Calculated properties

Within DFT-PBEsol, tetragonal barium dioxide [I4/mmm] is found to have an a-axis lattice constant of 3.773 Å, a unit-cell edge length c of 6.752 Å, a mass density of 5.849 g/cm³ and an average nearest-neighbor distance of 1.864 Å. In experiments on it, a = 5.351 Å (tetragonal) and the density is 5.43 g/cm³ (tetragonal).

Within DFT (r2SCAN), ordered Ga₀.₂₅Al₀.₇₅As₀.₂₅Sb₀.₇₅ [R3m] (+3% [11̄00] uniaxial strain) is found to have an a-axis lattice constant of 4.363 Å, a unit-cell edge length c of 41.66 Å, a mass density of 4.370 g/cm³, an average nearest-neighbor distance of 2.595 Å, a shortest center-to-vertex distance in the Ga coordination polyhedron of 2.644 Å and a maximum distance from Ga to its first-shell neighbors of 2.668 Å.

potassium lanthanum sulfide (KLaS₂) [R3̄m] was studied in DFT-PBEsol, where its a-axis lattice constant equals 4.243 Å, its unit-cell edge length c equals 21.68 Å, its mass density equals 3.568 g/cm³, its average nearest-neighbor distance equals 2.966 Å and its average distance between La and its 6 nearest neighbours equals 2.879 Å. In experiments on KLaS2 (R-3m), a = 4.265 Å (X-ray diffraction).

Within DFT (r2SCAN), Al3PAsSb [C2221] (at 3 GPa) is found to have an a-axis lattice constant of 5.712 Å, a lattice parameter b of 17.02 Å, a unit-cell edge length c of 5.701 Å, a mass density of 3.698 g/cm³, an average nearest-neighbor distance of 2.414 Å and a shortest center-to-vertex distance in the As coordination polyhedron of 2.442 Å.

Within DFT (r2SCAN), IrTiV₂ [P4₂/mmc] is found to have an a-axis lattice constant of 4.810 Å, a unit-cell edge length c of 4.870 Å, a mass density of 10.08 g/cm³ and an average nearest-neighbor distance of 2.469 Å.

Al₂As₂BP [P3m1] (-1% (0001) biaxial strain) was studied in DFT (r2SCAN), where its a-axis lattice constant equals 3.720 Å, its unit-cell edge length c equals 9.423 Å, its mass density equals 3.610 g/cm³, its average nearest-neighbor distance equals 2.245 Å, its shortest center-to-vertex distance in the Al coordination polyhedron equals 2.359 Å and its maximum distance from Al to its first-shell neighbors equals 2.423 Å.

Within DFT (r2SCAN), hafnium diantimonide (HfSb₂) [P4/nmm] is found to have an a-axis lattice constant of 4.119 Å, a unit-cell edge length c of 8.567 Å, a mass density of 9.645 g/cm³, an average nearest-neighbor distance of 2.969 Å, a shortest center-to-vertex distance in the Hf coordination polyhedron of 2.997 Å and a maximum distance from Hf to its first-shell neighbors of 3.083 Å.

Within DFT (r2SCAN), Sn3Si2 [Imm2] is found to have an a-axis lattice constant of 4.301 Å, a lattice parameter b of 4.327 Å, a unit-cell edge length c of 30.77 Å, a mass density of 4.782 g/cm³, an average nearest-neighbor distance of 2.604 Å and a shortest center-to-vertex distance in the Si coordination polyhedron of 2.477 Å.